First-principles data

Q: What does HISS give for the neutral Al vacancy (site 7 of 7) in monoclinic Al7As2Sb5 (space group Cm, #8) (42 atoms/cell)?
A: The calculated gap between filled and empty levels is 0.000 eV.

Q: What does rev-vdW-DF2 give for a neutral Sn-on-Si antisite (site 3 of 3) in monoclinic SnGePbSi5 (space group Cm, #8) (32 atoms/cell)?
A: The density of states within about 0.4 eV of the Fermi level is 0.076 states/eV per atom.

Task: estimate the GGA-PBEsol result for TaMnNiRh5 (space group Pmmm).
Answer: volume 13 Å³ per atom

Task: estimate the HSE result for the (100) surface of YAu2Al2 (space group I4/mmm) (6.1 Å film).
Answer: density of states within about 0.2 eV of the Fermi level 0.552 states/eV per atom

Q: What does r²SCAN give for Co on the Cr site (next to 2 Cr and 6 V) in orthorhombic V3Cr3Mn2 (space group Pmmm, #47) (site fraction 1/12) (remark: doubtful: the cells may be in different spin or electronic states, so their differences needn't come from the stated change)?
A: The lattice constant a is 4.164 Å, the lattice constant b is 4.182 Å, the lattice constant c is 5.929 Å, the mean distance from the doped site to its 8 nearest neighbours is 2.540 Å and the change in volume per atom is 10.54 %.

Q: What does DFT-LDA give for cubic YIn7 (space group Fm-3m, #225)?
A: The density of states within about 0.4 eV of the Fermi level is 0.479 states/eV per atom.

Q: What does GGA-PBEsol give for a (111) film of YSn3 (about 11 Å thick, with Ga for the outermost Sn)?
A: The mean distance to the nearest neighbour is 2.987 Å, the height between the outermost atoms is 7.658 Å and the distance from a replaced site to the nearest atom of the rest of the film is 3.073 Å.

Q: What does r²SCAN give for orthorhombic CrIr (space group Cmmm, #65)?
A: The calculated band gap is 0.0 eV.

Task: estimate the GGA-PBEsol result for a neutral Pd self-interstitial in rhombohedral Pd3S8 (space group R-3, #148) (33 atoms/cell).
Answer: density of states within about 0.4 eV of the Fermi level 0.530 states/eV per atom

Task: estimate the MS1 result for monoclinic Fe2S3N (space group Pm, #6).
Answer: net magnetic moment 0.2 μB per atom

Q: What does r²SCAN give for a (001) film of Fe4Al3 (about 10 Å thick ({100} on the underlying cubic axes), with Ga for the outermost Al)?
A: The density of states within about 0.2 eV of the Fermi level is 0.335 states/eV per atom, the spin polarisation near the Fermi level is -15.48 % and the largest spin moment on one atom is 2.535 μB.

Task: estimate the BLYP result for the (100) surface of CdHg2SSe2 (space group Cmc21) (19.2 Å film).
Answer: calculated band gap 0.4 eV

Experimentally, ZrIrSi (Pnma) has a band gap of 0 eV (a metal, no gap).
Task: estimate the HISS+SOC result for ZrIrSi (space group Pnma).
Answer: calculated band gap 0.0 eV

Task: estimate the HSE06+D3(BJ) result for a 2D slab of monoclinic PbMn2Br6 (space group C2/m, #12) (1 monolayer).
Answer: ionization potential 7.4 eV

Task: estimate the r²SCAN result for the (11-20) face of trigonal CsKZn2As2 (space group P-3m1, #164) (thickness t = 6.3 Å).
Answer: ionization potential 3.8 eV

Q: What does r²SCAN give for tetragonal YPS (space group P4/nmm, #129)?
A: The calculated band gap is 0.0 eV.